DFT results

- LiCuAl2Se2S2 [C2], 1 + 1 superlattice: hybrid DFT (HSE06) cell volume per atom 20.6 Å^3/atom
- ScCu4Sn [F-43m, No. 216]: PET-OMat-S (machine-learned potential) formation enthalpy -0.21 eV/atom
- HfZrN2O [I4mm, No. 107]: DFT (PBEsol) cell volume per atom 17.3 Å^3/atom
- ordered KBr0.5Cl0.5 [P4/mmm, No. 123], 3/3 superlattice: G0W0+BSE n(589 nm) with excitonic effects 1.618
- TaNbS4 [P-3m1], 2 + 2 superlattice: r2SCAN+D3(BJ) D_calc 5.750 g/cm³, ⟨d_NN⟩ 2.468 angstrom, unit cell dimension a 3.367 angstrom, c 23.66 angstrom, average bond length from Nb to its 6 closest atoms 2.472 angstrom, average bond length from Ta to its 6 closest atoms 2.465 angstrom
- Sc2Ru [P4/mmm, No. 123]: PET-OMAD-S (machine-learned potential) elastic tensor component C44 35.62 GPa, maximum zone-centre vibrational frequency of the computational cell 297.7 cm⁻¹, Poisson's ratio from the Hill-averaged bulk and shear moduli 0.299, polycrystalline longitudinal elastic wave velocity v_l 4.812 km s⁻¹, transverse elastic wave velocity in the polycrystal 2.577 km s⁻¹, θ_D from the mean sound velocity 322.6 K
- GeSe2 [I-42d, No. 122]: MACE-MPA-0+D3(BJ) (machine-learned potential) cell volume per atom 26.4 Å^3/atom
- wurtzite GaN [P63mc]: DFT (r2SCAN) effective mass of electrons 0.18 m0; vs lab value: electron mass 0.22 m_e (300 K, experimental literature value)
- Ti2Mo2S5Se3 [Cm]: DFT (LDA) density of states N(E) averaged over approximately E_F ± 0.4 eV 0.609 states/eV per atom
- AlB2-type TaB2 [P6/mmm, No. 191]: hybrid DFT (HSE06) compression modulus 324 GPa; vs lab value: bulk modulus 336.3 GPa (AlB2-type hexagonal, powder, equation of state from high-pressure X-ray diffraction)
- Lu2BiO2 [I4/mmm]: mBEEF (remark: doubtful: it includes the strain energy of another functional's geometry) formation enthalpy -2.78 eV/atom
- Mg2Zn2S2SeTe [Pmm2, No. 25], 1/1 superlattice: hybrid DFT (HSE06) average bond length from Mg to its 4 closest atoms 2.555 angstrom